Calculated properties

Within r2SCAN+D3(BJ), TaNbMoWSe8 (space group Pm) is found to have a formation energy per atom of -0.8 eV atom⁻¹.
Within r2SCAN meta-GGA, Ca substituting for Ba in Ba2SrAu (space group P4/mmm) (1 in 16) is found to have a mean density of states in a window of roughly ±0.4 eV centred on EF of 0.984 states/eV per atom.
Within r2SCAN meta-GGA, the Ti₂Ag₃ (100) surface (space group P4/nmm, #129) (10.0 Å thin film) is found to have an average distance from each atom to its closest neighbor of 2.766 Å, a film thickness t from the outermost nuclear positions of 8.601 Å and a minimum interatomic distance of 2.669 Å.
A sheet of Hf3TiSe8 (space group R-3m) (2 layers) was studied in r2SCAN+rVV10, where its calculated band gap equals 0.4 eV.
Within r2SCAN+rVV10, the CsCo₃O₆ (100) surface (space group C2/m, #12) (9.4 Å thin film) is found to have a maximum spin magnetic moment on a single atom of 0.648 Bohr magnetons.
Within TM, Ta₂S₃ (space group P6₃22, #182) is found to have a mean density of states in a window of roughly ±0.4 eV centred on EF of 0.451 states/eV per atom.
Within DFT (PBEsol), the neutral hydrogen interstitial (Hᵢ) in BaAu₂O₂ (space group I4₁/amd, #141) (calculated in a cell of 30 atoms) (remark: doubtful: the moment doesn't fit the electron count, so bands are partly filled on this k-mesh) is found to have a calculated max. energy gap near EF of 0.819 eV and a calculated energy separation between the highest filled and lowest empty states of 0.000 eV.
Rhodium substituting for copper (Rh_Cu) in CuBS₂ (space group I4̄2d, #122) (sublattice concentration 1/8) was studied in HSE06 hybrid DFT (remark: doubtful: it includes the strain energy of another functional's geometry), where its substitutional energy equals 1.1 eV.
GaSn₂Sb (space group I4̄2d, #122) was studied in r2SCAN meta-GGA, where its atomic volume equals 32 A^3/atom.
Within r2SCAN meta-GGA, a neutral Mo-on-Pd antisite in MoPd4 (space group I4/m) (30-atom cell) is found to have an average outward breathing displacement of the defect's nearest neighbours of -0.020 Å and a maximum displacement of a host atom from its unrelaxed position of 0.085 Å.
silver indium selenide (space group P3m1, #156) was studied in PET-OMat-S (machine-learned potential), where its elastic tensor component C44 equals 10.57 GPa, its Poisson's ratio from the Hill-averaged bulk and shear moduli equals 0.371, its aggregate compressional wave velocity VP equals 3.254 km s⁻¹, its polycrystalline transverse sound velocity equals 1.474 km s⁻¹ and its Debye temperature from elastic constants equals 160.6 K. As measured, AgInSe2 (I-42d) has a transverse speed of sound of 1.51 km/s (by ultrasonic resonance interference, on a polycrystal). As measured, AgInSe2 (chalcopyrite, I-42d) has a Debye temperature of 138 K (single crystal). As measured, AgInSe2 (tetragonal chalcopyrite, I-42d) has a longitudinal speed of sound of 3.296 km/s (ceramic, ultrasonic resonance interference).
Within r2SCAN meta-GGA, a neutral Sn vacancy in CsRbSn2O3 (space group R-3m) (28-atom cell) is found to have an average outward breathing displacement of the defect's nearest neighbours of 0.281 Å and a maximum displacement of a host atom from its unrelaxed position of 0.369 Å.